Computed values

formula  symmetry  lab value  functional  result
Pd$_2$AgAs (palladium silver arsenide)  P4/mmm  -  r²SCAN  interband contribution to ε$_2$ at 3 eV 11; interband contribution to ε$_2$ at 5 eV 7.5
Pt$_2$BrCl  R3m  -  r2SCAN+rVV10  average volume of platinum atoms by Bader partitioning 17.1 Å³; average volume of bromine atoms by Bader partitioning 25.9 Å³; average volume of chlorine atoms by Bader partitioning 22.9 Å³
orthorhombic I  Cmce  -  r2SCAN+rVV10  elastic stiffness C11 19.1 GPa; elastic stiffness C12 5.2 GPa; elastic stiffness C13 0.0 GPa; elastic stiffness C22 23.8 GPa; elastic stiffness C23 22.9 GPa; elastic stiffness C33 45.2 GPa
Hf$_2$ZrPd$_4$P$_4$ (hafnium zirconium palladium phosphide)  Pm  -  r²SCAN  phosphorus 3p occupation number per atom 3.8; occupied P 3p band centre relative to E$_F$ -4.38 eV
LiGaCrO4  C2/c  -  r2SCAN+U  NN Cr–O separation 1.90 Å; NN Ga–O separation 1.95 Å; NN Li–O separation 1.95 Å
Sc$_4$SiC$_2$Sb  P$\bar{6}$m2  -  r²SCAN  Re(ε) at 633 nm -1.4; ε″(633 nm) 16
V-Ni-Zn compound VNi$_{12}$Zn$_3$  P4/mmm  -  r²SCAN  g(E$_F$) 0.59 per eV per atom
Hf2CoCu  Fm-3m  -  r²SCAN  reflectance at 450 nm 42 %; reflectance at 550 nm 46 %; reflectance at 633 nm 52 %; reflectance at 650 nm 51 %
Ca2CoTe4O10Cl2  P-1  -  r2SCAN+U  total magnetic moment per atom 0.00 μB per atom
CdZn4Se5  I-4m2  Cd0.2Zn0.8Se (alloy, zincblende, F-43m): band gap = 2.37 eV (film, 300 K, spectroscopic ellipsometry)  HSE  computed band gap E$_g$ 2.11 eV
Fe$_5$SbP$_6$O$_{24}$  P1  -  r2SCAN+U  energy separation to the next valence band of the same spin 0.47 eV; magnitude of the VBM offset between spin channels 1.18 eV
K$_3$NpBr$_6$ (potassium neptunium bromide)  P2$_1$/c  -  r2SCAN+U  Np magnetic moment 3.78 Bohr magnetons